First-principles data

2H-Te₂W | HSE06 hybrid DFT | calculated E_gap 1.23 eV [experiment: Te2W (Pmn21): band gap 0.07 eV (nanostructure, 1 layer, micro-focus laser ARPES at 30-40 K)]
Rb2BaThS4 (P2/m), on the lattice of Rb2BaThSe4 | DFT (PBEsol) | calculated E_gap 2.37 eV